* Sn3Sc [Pm-3m]: r2SCAN+rVV10 magnetization M 0.00 μ_B/atom
* Tl2Li2GeTe4 [Ibam]: r2SCAN+rVV10 theoretical density 6.04 g cm⁻³, decomposition energy (negative if stable) 34 meV atom⁻¹, E_coh 2.97 eV per atom
* NdNiSn [Pnma]: r²SCAN (remark: 4f moments left out) magnetization M 0.00 μ_B/atom [experimental value: saturation moment per atom 0.64 μB (single crystal, in a saturating field, along b, 2 K, SQUID magnetometry)]
* Zn2RhCe [Cmcm]: r²SCAN shear modulus μ 37 GPa, elastic modulus (E) 98 GPa
* Cd5OS4 [I-4m2], silicon-on-sulfur substitution: r2SCAN, against HSE06's band edges photon energy ħω_max at the maximum of the defect emission band 0.00 eV, classical energy barrier to non-radiative capture at the defect 0.00 eV
* K2CoCr4O14·2H2O(001) surface [P-1]: r2SCAN+rVV10 semilocal EA 5.07 eV, ionisation energy I at the semilocal level 6.25 eV
* D03-ordered CoFe3, boron in an interstitial position: r²SCAN relaxation volume of one B interstitial 8.4 Å³, change in total magnetization of the cell upon insertion of one B atom -0.60 μB
* Co2MoTa3 [Fmm2]: r²SCAN magnetization M 0.00 μ_B/atom
* Lu5Si4 [P4_12_12]: r²SCAN magnetization M 0.00 μ_B/atom
* ordered GeTe0.8Se0.2 [I4/mmm]: HSE calculated VBM–CBM gap 0.34 eV
* Mo2NbTi2(10-14) surface [R-3m]: r²SCAN electron work function 3.58 eV
* ordered GeTe0.5S0.5 [P2_1/m]: HSE calculated min. direct gap 1.00 eV, calculated SOC-corrected band gap 0.67 eV
* AlCuEr2(111) surface [Fm-3m]: r2SCAN+rVV10 electron work function 3.04 eV
* CoTi2Se4 [C2/m]: r²SCAN E_f -1.09 eV per atom
* CsHgNO3Cl2 [P6_3/mmc]: r2SCAN+rVV10 energy of the next band above the CBM at the same k-point, relative to the CBM 0.37 eV, smallest energy separation to the next band among states near the valence band maximum 0.00 eV, minimum eigenvalue of the hole effective-mass tensor 44.44 m₀, magnitude of the exchange splitting of the valence band edge 0.00 eV, separation ΔE between the top valence band and the next lower band at the hole band edge 0.00 eV
* AgZn2AlTe4 [I-42m]: HSE calculated min. direct gap 2.08 eV, calculated SOC-corrected band gap 1.83 eV
* Bi2Au2Ba [P2_1/m]: r2SCAN+rVV10 magnetization M 0.00 μ_B/atom
* TiSb [Fm-3m], (100) surface: r²SCAN (remark: on (100), next to Ti) H2 dissociation barrier starting from the gas-phase molecule at the r2SCAN level 0.72 eV, dissociation barrier of adsorbed H2 (r2SCAN) 0.98 eV, transition-state (TS) energy for H2 splitting at the r2SCAN level 0.72 eV, dissociative chemisorption energy of H2 with fragments on neighbouring sites at the r²SCAN level 0.56 eV
* ReCaN3 [C2/c]: HSE E_f -0.50 eV per atom
* Al3IrNb2 [P6_3/mmc]: r²SCAN bulk modulus 186 GPa
* Mg3ZnTe4 [I-42m]: r2SCAN+rVV10 hydrogenic donor binding energy 43.6 meV, donor Bohr radius 20.9 Å, static dielectric constant for point-charge screening 7.9
* Mo3W2Si3(141) surface [Ibam]: r²SCAN surface energy 2.59 J/m2
* AgCaPO4 [Cmcm]: r²SCAN E_f -2.40 eV per atom
* Fe4MnSiB2(310) surface [I4/mcm]: r²SCAN electron work function 4.52 eV
* OsGe32Si31 [P-43m]: r²SCAN magnetization M 0.00 μ_B/atom
* V5Ge2B(110) surface [I4/mcm]: r²SCAN (remark: on the VGe side of (110), with the saddle 0.87 eV below the gas) NH3 dissociation barrier starting from the gas-phase molecule at the r2SCAN level 0.00 eV
* Ga2Hf5N3 [R-3m], compare: mixture: RPBE against the same mixture relaxed again RPBE energy relative to the mixture of competing phases 13 meV atom⁻¹
* Mg3WN4 [Pmn21]: r2SCAN+rVV10 magnetization M 0.00 μ_B/atom
* Cr7P6O24 [P-1]: r2SCAN+rVV10 theoretical density 3.89 g cm⁻³, decomposition energy (negative if stable) 34 meV atom⁻¹, E_coh 5.53 eV per atom
* In5Y3S12 [P2_1/m]: r²SCAN bulk modulus 64 GPa
* PbPd2Ca2 [Immm], spin-unpolarized: r²SCAN E_f -0.71 eV per atom
* Sn2Ag3Te4(010) surface [C2/c]: r2SCAN+rVV10 electron work function 4.81 eV